## hexagonal Ag2O, ε_[11-20] = -2%, uniaxial
DFT (PBE) results
mean transverse strain ε_trans: 0.725 %

## hcp Ru
GFN1-xTB (tight binding) results
bulk modulus B0: 215 GPa
lab value: bulk modulus 320.8 GPa (hcp)

## GeSi3 (P3m1, #156)
DFT (r2SCAN) results
remark: without LO-TO splitting
highest Γ-point phonon frequency: 498 cm⁻¹
lab value: Si0.75Ge0.25 (diamond-type random alloy, Fd-3m): highest zone-centre phonon 502 cm⁻¹ (film, 300 K, Raman scattering)

## PbMgS2 (R-3m)
DFT (PBEsol) results
remark: without LO-TO splitting
highest Γ-point phonon frequency: 261 cm⁻¹

## HfPdSe4 (P2/m)
DFT (PBEsol) results
remark: doubtful
electronic density of states near the Fermi level (within about 0.2 eV): 0.237 states/eV per atom

## HfMoNbS6 (P3m1)
PBE+D3(BJ) results
ΔHf: -1.1 eV per atom

## ScAlN2 (P3m1)
DFT (PBEsol) results
remark: without LO-TO splitting
highest Γ-point phonon frequency: 662 cm⁻¹

## Al3As2GaSb2 (Fmm2, #42), (001)-plane biaxial strain: +1.6%
DFT (PBE) results
orientationally averaged effective hole mass (harmonic average): 0.116 m₀
ΔE vs. the undeformed cell: 3.679 meV atom⁻¹
mean biaxial stress (tension positive): 1.372 GPa

## InSb3Te6 (R3m, #160)
DFT (LDA) results
remark: doubtful: it includes the strain energy of another functional's geometry
ΔHf: -0.2 eV per atom

## Tl2MgZnH6 (Fm-3m), +2.4% biaxial strain in the (110) plane
mBJ results
orientationally averaged effective hole mass (harmonic average): 0.520 m₀

## AsOsP (Pmn21, #31), pressurized to 4 GPa
DFT (PBE) results
V/N: 16 Å3/atom

## Cr2La2O7 (Cc, #9)
DFT (r2SCAN) results
net magnetization: 0.4 Bohr magnetons per atom

## As6GdPd4 (C2/c, #15)
PBE+U results
net magnetization: 0.7 Bohr magnetons per atom

## Se4SnTa (P2/m, #10), ε_[001] = +1.5%, uniaxial
PBE+D3(BJ) results
lattice parameter along the a axis: 5.868 Å
cell parameter along the b axis: 3.620 Å
unit-cell parameter c: 6.875 Å
mass density: 7.000 g cm⁻³
mean distance to the closest neighbouring atom: 2.623 Å
smallest first-neighbour distance of selenium: 2.591 Å

## CrO3 (Ama2, #40), ε_[100] = +3%, uniaxial
r2SCAN+D3(BJ) results
V/N: 14 Å3/atom
lab value: unstrained CrO3 (Ama2): volume 14.71 Å³/atom (diffraction)

## Co3Ir (Pm-3m, #221)
PW91 results
electronic density of states near the Fermi level (within about 0.2 eV): 1.531 states/eV per atom
mean Fermi velocity ⟨vF⟩: 2.931 10⁵ m/s
spin polarisation of the electronic states near the Fermi level: -7.90 %
maximum spin magnetic moment on a single atom: 1.225 μB